Relaxed structures from a DFT study of interstitial Ag in BeO (P63mc)

They can include metastable forms and reference structures, such as a clean host or a free molecule. Learned potentials proposed many of the starting structures, and made any amorphous part.

A periodic cell (AgBe52O52, charge -4, net moment 1 μB), relaxed in r2SCAN with forces of up to 0.20 eV/Å left:
105
Lattice="6.7271 6.991 0 -2.6908 9.3213 0 4.0363 2.3303 8.741" pbc="T T T"
Be 1.38 3.866 0.017
Ag 5.315 6.322 0.009
Be 4.19 8.973 0.02
Be -0.056 10.84 0.03
Be 5.512 11.008 0.022
Be 2.584 5.89 0.18
Be 2.821 7.543 1.425
O 1.411 8.53 1.602
O 1.368 3.834 1.695
O 0.042 6.216 1.671
O -1.31 8.508 1.663
O 6.749 8.525 1.663
O 4.111 8.64 1.657
O 0.012 10.822 1.686
O 2.716 10.877 1.668
O 5.438 10.908 1.692
O 1.375 13.127 1.687
O 4.072 13.194 1.669
O 2.695 5.98 1.837
O 5.402 6.157 2.1
Be 2.721 3.054 2.213
Be 0.088 7.761 2.184
Be 5.369 7.751 2.239
Be 1.401 10.043 2.185
Be -1.332 10.056 2.196
Be 4.06 10.114 2.224
Be 6.749 10.073 2.194
Be 2.721 12.412 2.203
Be 5.424 12.445 2.208
Be 4.059 5.348 2.331
Be 1.339 5.386 2.273
Be 4.072 14.73 2.28
O 2.725 3.064 3.828
O 0.054 7.749 3.822
O 8.087 7.721 3.819
O 1.385 10.064 3.825
O 4.057 10.101 3.842
O 6.745 10.08 3.808
O 2.731 12.406 3.835
O 5.412 12.424 3.848
O 1.333 5.433 3.865
O 5.364 7.782 3.861
O 4.102 14.7 3.905
O 4.025 5.373 3.95
O 2.728 7.737 3.975
Be 1.386 3.879 4.323
Be 6.721 8.499 4.332
Be 2.712 6.225 4.415
Be 5.4 6.19 4.376
Be 1.417 8.491 4.37
Be 4.022 8.513 4.391
Be 0.017 10.829 4.39
Be 2.716 10.86 4.375
Be 5.405 10.862 4.372
Be 4.066 13.179 4.427
Be 6.754 13.202 4.411
Be 5.422 15.493 4.439
Be 4.059 3.848 4.455
O 6.633 8.486 5.858
O 8.117 10.958 5.853
O 4.163 3.896 6.004
O 5.41 6.204 6.03
O 1.36 8.509 6.022
O 2.733 10.857 5.99
O 5.382 10.882 5.969
O 4.063 13.151 6.038
O 6.765 13.191 6.044
O 5.406 15.364 5.979
O 6.779 17.823 5.969
O 2.73 6.208 6.075
O 4.05 8.551 6.053
Be 1.381 10.068 6.531
Be 4.091 10.096 6.543
Be 6.847 10.126 6.458
Be 2.693 12.411 6.547
Be 4.068 5.393 6.58
Be 2.721 7.768 6.569
Be 5.406 7.75 6.568
Be 5.419 12.426 6.593
Be 8.104 12.433 6.607
Be 4.075 14.747 6.567
Be 6.718 14.778 6.558
Be 9.054 9.969 6.734
Be 7.908 8.253 6.835
O 6.864 11.033 7.923
O 9.474 10.774 8.022
O 7.648 7.353 8.096
O 1.655 9.954 8.095
O 6.646 5.304 8.243
O 5.274 7.69 8.239
O 2.778 7.83 8.231
Be 7.371 9.646 8.185
O 4.16 10.149 8.188
O 2.673 12.388 8.215
O 5.306 12.585 8.233
O 6.739 14.812 8.223
O 4.133 5.536 8.253
O 8.179 12.808 8.278
Be 4.076 3.977 8.719
Be 4.097 8.596 8.734
Be 2.76 10.844 8.726
Be 5.492 10.948 8.68
Be 6.732 13.289 8.74
Be 5.33 15.401 8.738
Be 8.133 15.543 8.725

A periodic cell (AgBe52O52, charge +3), relaxed in r2SCAN with forces of up to 0.22 eV/Å left:
105
Lattice="6.7271 6.991 0 -2.6908 9.3213 0 4.0363 2.3303 8.741" pbc="T T T"
Be 0.012 1.562 0.023
Be 1.352 3.872 0.024
Be -0.041 6.23 0.024
Be 4.063 8.529 0.028
Be 1.321 8.55 0.024
Be -0.001 10.868 0.029
Be 5.377 10.863 0.02
Be -1.312 8.559 0.052
Be 2.709 10.814 0.059
Be 4.044 13.183 0.062
Be 5.513 6.241 0.158
Be 1.388 13.069 0.165
Be 2.559 6.269 0.262
O 1.348 3.903 1.652
O -0.008 6.21 1.658
O 5.413 6.226 1.748
O -1.34 8.541 1.696
O 1.351 8.536 1.667
O 4.027 8.535 1.656
O 6.728 8.548 1.676
O -0.009 10.877 1.685
O 2.687 10.857 1.686
O 5.368 10.88 1.653
O 4.025 13.197 1.682
O 4.04 3.84 1.762
O 2.664 6.218 1.78
Be 2.667 3.122 2.207
Be 0.004 7.755 2.177
Be 2.701 7.783 2.228
Be 5.365 7.781 2.202
Be -1.35 10.098 2.172
Be 1.346 10.097 2.177
Be 4.037 10.094 2.199
Be 6.716 10.127 2.163
Be 5.368 12.423 2.204
Be 4.031 14.73 2.215
Be 1.307 5.428 2.253
Be 4.047 5.425 2.265
Be 2.702 12.399 2.252
O 2.665 3.149 3.847
O 5.334 7.77 3.815
O 4.02 10.101 3.85
O 6.709 10.147 3.792
O 1.316 5.447 3.879
O 4.02 5.44 3.891
O -0.012 7.779 3.855
O 2.684 7.765 3.858
O 8.073 7.763 3.91
O 1.32 10.086 3.857
O 2.677 12.416 3.886
O 5.362 12.451 3.851
O 3.989 14.737 3.852
Be 6.646 8.6 4.227
Be 0.013 10.981 4.228
Be 5.29 15.464 4.223
Be 1.387 8.509 4.264
Be 1.314 3.902 4.372
Be 4.035 3.9 4.399
Be 2.673 6.203 4.397
Be 5.348 6.228 4.371
Be 4.006 8.562 4.365
Be 2.694 10.882 4.396
Be 5.349 10.905 4.35
Be 4.012 13.19 4.4
Be 6.704 13.188 4.399
Be 6.63 16.362 5.616
O 6.346 8.764 5.783
O 2.659 6.224 6.05
O 5.375 6.253 6.038
O 1.22 8.599 6.033
O 3.902 8.573 6.03
O 8.052 10.842 6.036
O 0.095 10.861 5.99
O 5.309 10.949 6.023
O 5.431 15.458 5.99
O 4.026 3.899 6.052
O 2.698 10.904 6.055
O 4.014 13.23 6.054
O 6.719 13.164 6.057
Be 5.178 7.783 6.497
Be 6.623 10.255 6.497
Be 2.709 3.152 6.578
Be 4.018 5.446 6.58
Be 2.648 7.747 6.589
Be 4.015 10.128 6.577
Be 5.336 12.449 6.59
Be 8.075 12.4 6.584
Be 2.686 12.458 6.59
Be 3.987 14.735 6.582
Be 1.487 10.181 6.698
Be 6.711 14.577 6.698
Ag 7.566 8.044 7
O 4.046 5.443 8.224
O 6.758 5.451 8.228
O 2.681 7.766 8.216
O 5.437 7.783 8.193
O 6.751 10.019 8.198
O 4.046 10.095 8.23
O 9.426 10.056 8.223
O 2.698 12.432 8.242
O 5.383 12.413 8.24
O 8.077 12.39 8.223
O 6.742 14.703 8.263
O 8.115 17.086 8.268
O 8.242 7.664 8.688

A periodic cell (AgBe52O52, charge +3), relaxed in r2SCAN with forces of up to 0.15 eV/Å left:
105
Lattice="6.7271 6.991 0 -2.6908 9.3213 0 4.0363 2.3303 8.741" pbc="T T T"
Be 1.367 3.853 0.012
Be 5.221 6.085 0.034
Be -1.189 8.402 0.034
Be 0.189 10.902 0.039
Be 2.737 10.906 0.007
Be 1.334 13.164 0.002
Be 4.027 13.214 0.004
Be 5.477 9.357 1.089
O 0.017 6.197 1.64
O 2.713 6.22 1.645
O 5.37 6.189 1.65
O -1.329 8.549 1.633
O 1.366 8.543 1.645
O 4.132 8.604 1.601
O 5.406 10.814 1.628
O 4.055 13.204 1.635
O 1.383 3.879 1.67
O 4.047 3.87 1.659
O 0.01 10.871 1.661
O 2.697 10.89 1.659
O 6.654 8.568 1.767
Be 2.725 3.099 2.207
Be 1.371 5.449 2.192
Be 4.02 5.4 2.211
Be 2.648 7.731 2.204
Be 0.025 7.752 2.2
Be -1.293 10.075 2.223
Be 1.349 10.09 2.2
Be 2.696 12.443 2.196
Be 5.406 12.469 2.186
Be 4.054 14.744 2.191
Be 5.37 7.623 2.328
Be 3.941 10.167 2.286
Be 6.876 10.183 2.334
O 1.365 5.437 3.827
O 0.011 7.762 3.824
O 2.711 7.764 3.818
O 8.075 7.755 3.829
O 1.354 10.087 3.828
O 4.042 10.088 3.846
O 2.705 12.422 3.847
O 5.405 12.41 3.801
O 4.05 14.752 3.815
O 2.703 3.095 3.86
O 4.045 5.407 3.86
O 5.374 7.728 3.881
O 6.743 10.098 3.877
Be 4.05 3.856 4.342
Be 4.078 13.207 4.332
Be 1.357 3.905 4.372
Be 2.702 6.207 4.367
Be 5.397 6.167 4.403
Be 1.348 8.538 4.362
Be 4.04 8.527 4.392
Be 6.735 8.519 4.394
Be 0.003 10.845 4.354
Be 2.687 10.857 4.364
Be 5.384 10.882 4.385
Be 6.748 13.206 4.357
Be 5.392 15.518 4.37
O 2.702 6.212 6.022
O 5.394 6.174 6.034
O 4.05 8.521 6.014
O 6.725 8.522 6.022
O 9.402 8.512 5.996
O 1.352 8.55 6.011
O 2.709 10.839 5.995
O 5.372 10.876 6.012
O 8.03 10.889 5.993
O 4.113 13.211 5.962
O 6.76 13.212 6.006
O 5.39 15.515 6.011
O 4.05 3.823 6.113
Be 9.279 10.036 6.401
Be 2.876 12.364 6.39
Be 4.044 5.455 6.539
Be 8.052 7.721 6.534
Be 2.694 7.793 6.512
Be 1.344 10.094 6.504
Be 4.061 10.056 6.532
Be 6.678 10.071 6.516
Be 5.445 12.429 6.535
Be 8.079 12.437 6.507
Be 4.063 14.741 6.546
Be 6.738 14.761 6.538
Be 5.386 7.733 6.552
O 8.977 9.95 8.127
O 3.202 12.252 8.105
O 6.735 5.395 8.21
O 3.995 5.512 8.212
O 5.374 7.713 8.207
O 8.01 7.684 8.196
O 2.676 7.837 8.179
O 4.091 10.019 8.191
O 6.629 10.047 8.179
O 5.505 12.419 8.203
O 8.114 12.423 8.215
O 6.75 14.774 8.207
O 8.066 17.21 8.197
Ag 4.086 3.294 8.358
Be 9.408 13.342 8.571
Be 4.075 8.507 8.736
Be 6.687 8.494 8.731
Be 5.373 10.862 8.737
Be 7.836 10.878 8.663

A periodic cell (AgBe52O52, charge +3, net moment 2 μB), relaxed in r2SCAN with forces of up to 0.39 eV/Å left:
105
Lattice="6.7271 6.991 0 -2.6908 9.3213 0 4.0363 2.3303 8.741" pbc="T T T"
Be 0.008 1.57 0.025
Be 1.335 3.887 0.026
Be -0.045 6.225 0.035
Be 4.041 8.538 0.027
Be 1.317 8.556 0.03
Be -0.009 10.872 0.031
Be 5.369 10.868 0.027
Be 5.47 6.265 0.141
Be -1.327 8.564 0.054
Be 2.695 10.832 0.055
Be 4.029 13.192 0.057
Be 2.566 6.272 0.203
Be 1.349 13.097 0.154
O 1.337 3.901 1.661
O -0.02 6.215 1.671
O 5.392 6.228 1.742
O -1.354 8.548 1.703
O 1.343 8.542 1.672
O 4.029 8.539 1.662
O 6.722 8.549 1.684
O -0.015 10.882 1.693
O 2.684 10.864 1.683
O 5.366 10.881 1.665
O 4.017 13.199 1.679
O 4.033 3.852 1.751
O 2.641 6.229 1.764
Be 2.657 3.13 2.205
Be 1.302 5.433 2.248
Be 0.001 7.757 2.17
Be 2.699 7.78 2.213
Be 5.364 7.791 2.206
Be -1.356 10.103 2.173
Be 1.345 10.096 2.169
Be 4.035 10.097 2.203
Be 6.712 10.125 2.174
Be 2.698 12.403 2.246
Be 5.365 12.426 2.207
Be 4.02 14.728 2.207
Be 4.019 5.436 2.26
O 2.675 3.157 3.843
O 0.006 7.774 3.844
O 5.351 7.77 3.837
O 1.334 10.073 3.845
O 6.711 10.131 3.82
O 3.983 14.73 3.843
O 1.321 5.438 3.883
O 4.025 5.441 3.885
O 2.709 7.753 3.851
O 8.08 7.759 3.942
O 4.026 10.097 3.857
O 2.676 12.411 3.882
O 5.364 12.446 3.858
Be 1.42 8.489 4.223
Be 0.045 10.994 4.224
Be 5.295 15.43 4.218
Be 6.647 8.598 4.264
Be 1.318 3.897 4.383
Be 4.043 3.905 4.4
Be 2.679 6.195 4.399
Be 5.35 6.224 4.383
Be 4.015 8.56 4.383
Be 2.706 10.877 4.401
Be 5.353 10.903 4.37
Be 4.011 13.181 4.4
Be 6.712 13.177 4.402
Be 6.696 16.323 5.503
O 6.298 8.788 5.879
O 0.192 10.86 5.925
O 5.479 15.371 5.922
O 5.388 6.256 6.045
O 1.248 8.58 6.022
O 3.911 8.56 6.043
O 8.061 10.827 6.045
O 5.323 10.945 6.038
O 4.035 3.902 6.052
O 2.669 6.216 6.05
O 2.723 10.9 6.059
O 6.734 13.144 6.06
O 4.015 13.226 6.052
Be 2.723 3.148 6.574
Be 4.024 5.443 6.586
Be 2.651 7.739 6.593
Be 5.183 7.775 6.578
Be 4.025 10.122 6.59
Be 6.636 10.253 6.577
Be 5.341 12.45 6.596
Be 8.085 12.393 6.591
Be 2.692 12.454 6.591
Be 3.995 14.727 6.578
Be 1.501 10.174 6.683
Be 6.731 14.571 6.681
Ag 7.725 7.956 6.84
O 4.035 5.445 8.227
O 6.746 5.458 8.225
O 2.659 7.769 8.219
O 5.379 7.787 8.225
O 4.025 10.101 8.239
O 6.717 10.072 8.228
O 9.42 10.067 8.22
O 2.689 12.436 8.243
O 5.372 12.429 8.243
O 8.068 12.404 8.229
O 6.713 14.739 8.255
O 8.075 17.098 8.26
O 8.098 7.75 8.706

A periodic cell (AgBe52O52, charge +1), relaxed in r2SCAN with forces of up to 0.31 eV/Å left:
105
Lattice="6.7271 6.991 0 -2.6908 9.3213 0 4.0363 2.3303 8.741" pbc="T T T"
Be 0.065 9.298 1.211
O 1.371 3.876 1.624
O 0.016 6.197 1.645
O 2.706 6.228 1.615
O 5.407 6.215 1.619
O 4.034 8.536 1.621
O -1.259 8.585 1.615
O 6.738 8.56 1.639
O 0.027 10.804 1.618
O 2.726 10.88 1.646
O 5.399 10.86 1.631
O 1.367 13.188 1.625
O 4.079 13.224 1.63
O 1.259 8.605 2.01
Be 2.717 3.146 2.164
Be 1.38 5.428 2.158
Be 4.055 5.437 2.155
Be 2.736 7.745 2.226
Be 5.376 7.762 2.156
Be 4.073 10.088 2.172
Be 6.738 10.119 2.173
Be 2.73 12.45 2.159
Be 5.393 12.398 2.171
Be 4.024 14.749 2.163
Be 1.236 0.856 2.282
Be 0.004 7.598 2.364
Be 1.505 10.195 2.369
O 2.719 3.098 3.786
O 1.375 5.435 3.794
O 4.057 5.43 3.797
O 2.719 7.753 3.844
O 5.4 7.762 3.787
O 8.093 7.767 3.836
O 4.057 10.094 3.823
O 6.75 10.094 3.812
O 2.725 12.439 3.797
O 5.404 12.415 3.817
O 4.063 14.773 3.788
O -0.013 7.726 3.912
O 1.38 10.144 3.917
Be 1.38 3.888 4.327
Be 4.068 3.886 4.338
Be 5.391 6.217 4.336
Be 4.061 8.531 4.349
Be 4.061 13.216 4.33
Be 2.718 6.201 4.361
Be 1.373 8.535 4.391
Be 6.722 8.539 4.353
Be 0.015 10.9 4.395
Be 2.74 10.908 4.386
Be 5.405 10.866 4.367
Be 6.758 13.16 4.388
Be 5.388 15.525 4.394
O 8.144 10.883 5.941
O 4.075 3.888 5.982
O 2.72 6.199 5.996
O 5.395 6.217 5.976
O 1.377 8.543 6.013
O 4.055 8.518 5.967
O 6.744 8.499 5.952
O 9.419 8.553 6.01
O 2.702 10.899 5.994
O 5.411 10.867 6.021
O 4.045 13.231 5.958
O 6.784 13.196 5.989
O 5.405 15.526 6.008
Be 2.739 3.114 6.535
Be 4.062 5.437 6.526
Be 2.715 7.743 6.536
Be 5.396 7.767 6.515
Be 8.091 7.752 6.547
Be 6.85 10.042 6.462
Be 1.342 10.094 6.51
Be 4.013 10.054 6.493
Be 2.724 12.443 6.488
Be 8.108 12.41 6.524
Be 5.412 12.489 6.486
Be 4.046 14.79 6.506
Be 6.763 14.751 6.542
O 7.194 9.843 7.994
O 3.722 9.902 8.066
O 5.401 12.819 8.057
O 4.072 5.435 8.186
O 6.704 5.53 8.164
O 2.678 7.688 8.188
O 8.133 7.681 8.188
O 5.392 7.799 8.175
O 9.565 10.098 8.187
O 2.767 12.424 8.185
O 8.089 12.39 8.179
O 6.795 14.788 8.189
O 8.014 17.076 8.163
Be 2.585 10.821 8.547
Ag 5.525 10.807 8.632
Be 4.053 13.358 8.559
Be 4.098 3.899 8.716
Be 5.38 6.261 8.704
Be 3.995 8.487 8.699
Be 6.82 8.478 8.68
Be 9.417 8.539 8.699
Be 8.197 10.831 8.685
Be 9.427 13.166 8.71
Be 6.779 13.26 8.697
Be 5.432 15.516 8.706
Be 8.103 15.528 8.705

A periodic cell (AgBe52O52, charge -1), relaxed in r2SCAN with forces of up to 0.18 eV/Å left:
105
Lattice="6.7271 6.991 0 -2.6908 9.3213 0 4.0363 2.3303 8.741" pbc="T T T"
Be 5.383 6.218 0.014
Be 2.669 6.253 0.039
Be 0.014 10.813 0.043
Be 5.356 10.864 0.015
Be 1.367 13.168 0.032
Be -0.062 6.249 0.069
O -1.328 8.562 1.543
O 3.96 8.56 1.541
O 3.999 13.111 1.53
O 4.035 3.85 1.629
O 1.337 3.885 1.65
O 2.649 6.242 1.634
O 5.37 6.207 1.618
O 1.318 8.532 1.638
O 6.756 8.544 1.566
O 0.013 10.845 1.645
O 2.665 10.851 1.629
O -0.061 6.221 1.687
O 5.362 10.849 1.654
Be 4.084 14.677 2.034
Be 3.959 5.401 2.134
Be 5.346 7.843 2.067
Be -1.344 10.088 2.108
Be 2.676 3.087 2.18
Be 1.307 5.437 2.193
Be -0.036 7.772 2.214
Be 2.669 7.775 2.169
Be 1.338 10.076 2.188
Be 4.013 10.081 2.188
Be 6.722 10.08 2.184
Be 2.676 12.405 2.159
Be 5.34 12.408 2.211
O 5.291 8.27 3.527
O 4.476 14.383 3.467
O 3.644 5.233 3.666
O 8.117 7.773 3.719
O 2.655 3.034 3.833
O 1.254 5.444 3.838
O 2.674 7.776 3.817
O 1.336 10.095 3.835
O 6.774 10.093 3.842
O 3.946 10.169 3.84
O 2.66 12.433 3.81
O 0.039 7.788 3.859
O 5.395 12.297 3.854
Ag 5.348 6.15 4.25
Be 6.678 8.447 4.2
Be 5.216 15.53 4.194
Be 1.335 3.877 4.348
Be 3.979 3.858 4.334
Be 2.615 6.204 4.335
Be 4.009 8.595 4.313
Be -0.022 10.842 4.33
Be 5.385 10.802 4.349
Be 4.064 13.156 4.309
Be 6.671 13.204 4.347
Be 1.335 8.544 4.358
Be 2.651 10.905 4.354
Be 6.625 6.914 5.681
O 4.034 3.905 6.013
O 2.688 6.216 6.008
O 1.328 8.543 6.021
O 9.415 8.543 6.02
O 4.01 8.559 6.028
O 5.38 10.83 6.019
O 2.668 10.883 6.014
O 8.066 10.868 6.017
O 4.048 13.173 6.029
O 6.703 13.202 6.013
O 6.725 8.478 6.119
O 5.333 15.563 6.164
Be 2.695 3.124 6.537
Be 2.673 7.761 6.538
Be 1.345 10.094 6.541
Be 4.012 10.108 6.541
Be 6.725 10.094 6.543
Be 2.677 12.428 6.527
Be 5.387 12.384 6.54
Be 8.065 12.433 6.533
Be 6.72 14.742 6.544
Be 4.038 5.458 6.59
O 5.472 6.276 6.635
Be 8.176 7.822 6.689
Be 5.234 7.869 6.779
Be 4.049 14.58 6.775
O 3.973 5.417 8.245
O 2.691 7.757 8.186
O 4.016 10.101 8.184
O 6.712 10.1 8.175
O 9.404 10.086 8.178
O 2.689 12.434 8.165
O 5.382 12.39 8.194
O 8.055 12.434 8.173
O 6.719 14.729 8.175
O 8.056 17.078 8.179
O 6.784 5.349 8.344
O 8.066 7.768 8.265
O 5.331 7.868 8.353
Be 4.03 3.881 8.711
Be 5.365 6.211 8.708
Be 2.685 10.884 8.687
Be 5.366 10.856 8.738
Be 8.044 10.886 8.689
Be 6.716 13.183 8.731
Be 8.057 15.492 8.686

A periodic cell (AgBe52O52, charge -2, net moment 1 μB), relaxed in r2SCAN with forces of up to 0.43 eV/Å left:
105
Lattice="6.7271 6.991 0 -2.6908 9.3213 0 4.0363 2.3303 8.741" pbc="T T T"
Be -1.347 8.501 0.011
Be 0.015 10.842 0.006
Be 2.694 10.847 0.016
Be 5.358 10.85 0.006
Be 4.028 13.157 0.011
Be 0.016 1.53 0.082
Be 5.364 6.1 0.14
O 5.338 7.682 0.088
Be 4.01 8.532 0.096
O 1.307 3.895 1.616
O -0.018 6.202 1.617
O 2.712 6.213 1.631
O 1.327 8.508 1.648
O -0.001 10.823 1.645
O 5.326 10.855 1.633
O 3.979 3.838 1.69
O 5.401 6.068 1.745
O -1.357 8.491 1.652
O 6.801 8.548 1.706
O 3.937 8.586 1.736
O 2.66 10.874 1.665
O 4.028 13.15 1.659
Be 1.35 5.453 2.107
Be 5.371 7.745 2.074
Be 6.67 10.073 2.123
Be 2.614 3.053 2.186
Be 4.043 5.397 2.236
Be -0.013 7.743 2.186
Be 2.669 7.749 2.227
Be -1.351 10.043 2.204
Be 1.334 10.071 2.185
Be 3.982 10.104 2.227
Be 2.649 12.418 2.228
Be 5.377 12.394 2.169
Be 4.045 14.684 2.24
O 2.293 2.906 3.744
O 1.325 5.472 3.714
O 6.525 10.065 3.729
O 4.141 5.569 3.816
O 7.996 7.637 3.817
O 0.004 7.745 3.833
O 5.367 7.829 3.753
O 1.329 10.068 3.811
O 5.42 12.39 3.801
O 2.677 7.736 3.855
O 3.957 10.117 3.858
O 2.703 12.44 3.865
O 4.067 14.682 3.854
Be 7.712 10.935 4.101
Be 6.703 8.524 4.329
Be 2.749 6.135 4.39
Be 5.455 6.343 4.375
Be 1.352 8.503 4.39
Be 4.023 8.534 4.351
Be -0.09 10.713 4.359
Be 2.623 10.897 4.398
Be 5.292 10.852 4.379
Be 4.113 13.143 4.406
Be 6.743 13.206 4.365
Be 5.36 15.455 4.423
Be 4.401 4.205 4.662
Be 2.571 3.7 5.035
O 7.813 11.03 5.684
O 5.628 6.553 5.889
O 6.706 17.376 5.902
O 2.716 6.186 6.039
O 1.408 8.432 6.032
O 4.039 8.56 6.013
O 6.824 8.625 5.988
O 2.679 10.849 6.038
O 5.376 10.8 6.025
O 4.308 13.011 5.991
O 6.792 13.202 6.016
O 5.36 15.388 6.038
O 5.01 4.458 6.084
Be 8.04 7.617 6.525
Be 5.444 7.869 6.527
Be 1.352 9.962 6.54
Be 4.03 10.08 6.549
Be 6.77 10.108 6.486
Be 8.093 12.403 6.511
Be 3.809 14.659 6.451
Be 2.745 7.708 6.553
Be 5.52 12.349 6.564
Be 2.899 12.43 6.588
Be 6.713 14.713 6.556
Be 3.746 5.069 6.698
Ag 3.032 2.934 6.815
O 6.683 5.385 8.198
O 2.695 7.74 8.212
O 8.066 7.705 8.222
O 5.396 7.786 8.199
O 4.04 10.073 8.205
O 6.757 10.092 8.184
O 5.419 12.386 8.227
O 8.064 12.389 8.206
O 6.717 14.72 8.227
O 8.066 17.032 8.229
O 4.01 5.432 8.291
O 2.736 12.373 8.252
Be 5.367 6.206 8.695
Be 4.038 8.524 8.721
Be 6.754 8.534 8.722
Be 5.393 10.842 8.736
Be 5.334 15.475 8.735

A periodic cell (AgBe52O52, charge -2, net moment 1 μB), relaxed in r2SCAN with forces of up to 0.28 eV/Å left:
105
Lattice="6.7271 6.991 0 -2.6908 9.3213 0 4.0363 2.3303 8.741" pbc="T T T"
Be 1.405 8.569 0.022
Be 2.651 10.977 0.024
Be 2.55 6.111 0.094
Be 4.048 8.814 0.107
Ag 5.699 6.133 0.272
O 0.004 10.867 1.65
O 1.356 3.898 1.657
O 4.025 3.897 1.66
O -0.002 6.222 1.661
O 2.657 6.216 1.703
O -1.304 8.524 1.678
O 1.373 8.559 1.662
O 4.008 8.64 1.704
O 6.743 8.562 1.654
O 2.684 10.927 1.671
O 5.395 10.877 1.659
O 4.074 13.193 1.677
Be 5.366 7.7 2.117
Be 2.692 3.104 2.18
Be 1.327 5.444 2.213
Be 0.031 7.772 2.2
Be 2.712 7.784 2.21
Be -1.353 10.087 2.178
Be 1.361 10.114 2.185
Be 6.733 10.092 2.177
Be 4.041 10.152 2.233
Be 5.401 12.419 2.203
Be 2.695 12.474 2.197
Be 4.016 5.424 2.288
Be 4.126 14.702 2.367
O 5.425 6.106 2.472
O 2.686 3.084 3.813
O 1.318 5.464 3.828
O 0.052 7.771 3.834
O 2.718 7.767 3.846
O 8.075 7.753 3.818
O 1.387 10.093 3.804
O 6.738 10.113 3.805
O 2.706 12.459 3.836
O 5.363 7.879 3.884
O 4.047 10.139 3.854
O 5.408 12.407 3.853
O 3.898 5.372 3.952
O 4.211 14.671 3.985
Be 5.387 6.213 4.159
Be 1.34 3.907 4.316
Be 6.708 8.556 4.339
Be 0.024 10.851 4.333
Be 4.022 3.868 4.404
Be 2.664 6.21 4.422
Be 1.381 8.537 4.362
Be 4.051 8.571 4.396
Be 2.714 10.905 4.364
Be 5.412 10.873 4.388
Be 4.078 13.178 4.439
Be 6.729 13.217 4.388
Be 5.444 15.536 4.424
O 6.674 8.554 5.938
O 0.11 10.82 5.911
O 8.039 10.966 5.894
O 4.076 3.862 6.005
O 5.392 6.211 6.016
O 1.371 8.5 5.975
O 4.025 8.559 6.044
O 2.762 10.891 5.975
O 5.422 10.879 6.031
O 6.72 13.234 6.03
O 5.42 15.55 6.026
O 2.688 6.22 6.056
O 4.059 13.182 6.062
Be 2.631 3.131 6.49
Be 5.381 7.75 6.526
Be 8.058 7.852 6.53
Be 1.439 10.062 6.51
Be 6.822 10.068 6.493
Be 4.045 14.779 6.543
Be 4.063 5.424 6.553
Be 2.704 7.762 6.58
Be 4.083 10.105 6.57
Be 2.698 12.413 6.557
Be 5.404 12.429 6.574
Be 8.073 12.455 6.57
Be 6.736 14.797 6.555
Be 8.239 9.352 8.033
O 1.837 9.818 8.012
O 9.307 10.719 7.971
O 7.648 7.606 8.063
O 6.708 5.375 8.215
O 4.102 5.474 8.22
O 2.74 7.682 8.227
O 5.291 7.775 8.223
O 4.185 10.117 8.225
O 6.797 10.113 8.242
O 2.703 12.401 8.201
O 5.401 12.443 8.228
O 7.985 12.601 8.239
O 6.719 14.83 8.212
Be 3.993 3.877 8.715
Be 5.39 6.213 8.73
Be 4.016 8.549 8.739
Be 2.791 10.84 8.72
Be 4.02 13.189 8.737
Be 9.459 13.194 8.736
Be 8.156 15.486 8.725
Be 5.331 15.558 8.726

A periodic cell (AgBe52O52, charge -3), relaxed in r2SCAN with forces of up to 0.33 eV/Å left:
105
Lattice="6.7271 6.991 0 -2.6908 9.3213 0 4.0363 2.3303 8.741" pbc="T T T"
Be 0.031 1.554 0.027
Be 1.338 3.884 0.015
Be 2.698 6.24 0.028
Be 5.408 6.244 0.016
Be -1.328 8.542 0.026
Be 1.365 8.579 0.034
Be 2.722 10.892 0.033
Be 5.363 10.905 0.016
O -1.361 5.531 0.065
Be 0.017 6.262 0.113
Be 4.044 8.554 0.052
Be 0.014 10.889 0.053
Be 1.31 13.231 0.078
Be 4.007 13.254 0.146
O 1.357 3.881 1.636
O 2.729 6.234 1.645
O 5.435 6.273 1.612
O 4.01 3.885 1.663
O 0.095 6.306 1.72
O -1.34 8.574 1.651
O 1.378 8.592 1.661
O 4.067 8.551 1.683
O 6.764 8.559 1.677
O 5.413 10.843 1.747
O 0.018 10.899 1.691
O 2.709 10.909 1.691
O 3.958 13.287 1.787
Be 5.401 12.47 2.139
Be 2.697 3.142 2.237
Be 1.376 5.443 2.163
Be 4.105 5.454 2.171
Be 0.014 7.829 2.186
Be 2.733 7.78 2.207
Be 5.416 7.788 2.197
Be -1.323 10.122 2.215
Be 1.381 10.133 2.23
Be 4.062 10.125 2.218
Be 6.744 10.116 2.229
Be 2.669 12.468 2.308
Be 4.036 14.804 2.255
O 4.357 5.377 3.639
O 1.265 5.346 3.688
O 2.766 7.848 3.789
O 5.455 7.789 3.82
O -0.083 7.891 3.75
O 4.071 10.15 3.839
O 5.408 12.483 3.849
O 2.693 3.139 3.865
O 8.098 7.828 3.86
O 1.364 10.133 3.854
O 6.74 10.113 3.877
O 2.741 12.397 3.897
O 4.108 14.807 3.88
Be 5.415 6.224 4.34
Be 4.118 8.597 4.344
Be 6.837 13.331 4.347
Be 1.365 3.927 4.408
Be 1.306 8.478 4.371
Be 6.755 8.592 4.4
Be 0.041 10.925 4.399
Be 2.712 10.896 4.395
Be 5.411 10.957 4.376
Be 4.042 13.215 4.381
Be 5.376 15.604 4.398
Be 3.844 4.175 4.537
Be 2.24 6.399 4.534
O 2.978 5.319 5.394
O 4.406 8.777 5.902
Be 7.833 14.115 5.888
O 5.388 6.237 6.02
O 0.944 8.712 5.98
O 6.799 8.622 6.054
O 9.409 8.603 6.055
O 2.729 10.803 6.063
O 8.055 10.87 6.09
O 5.433 11.009 6.057
O 3.995 13.22 6.068
O 6.439 13.487 6.122
O 5.214 15.67 6.07
O 4.154 3.699 6.178
Be 4.092 5.355 6.516
Be 5.477 7.817 6.547
Be 8.53 12.415 6.511
Be 2.723 3.108 6.603
Ag 2.971 7.497 6.645
Be 8.069 7.862 6.585
Be 1.324 10.114 6.577
Be 4.125 10.151 6.559
Be 6.739 10.174 6.591
Be 2.749 12.351 6.607
Be 5.355 12.517 6.609
Be 3.972 14.774 6.564
Be 6.424 14.972 6.737
O 6.725 5.446 8.226
O 5.395 7.783 8.227
O 8.082 7.797 8.24
O 4.07 10.117 8.229
O 6.723 10.112 8.245
O 8.083 17.106 8.229
O 4.075 5.404 8.255
O 9.428 10.111 8.251
O 2.739 12.409 8.272
O 8.062 12.385 8.335
O 5.383 12.457 8.265
O 6.688 14.828 8.307
